Calculated properties

crystal & space group & method & volume [Å³ per atom] & expt. \\
\hline
Tb4GaSbS9 & Aea2 & PBE & 22.5 & volume = 21.94 Å³/atom (293 K, diffraction) \\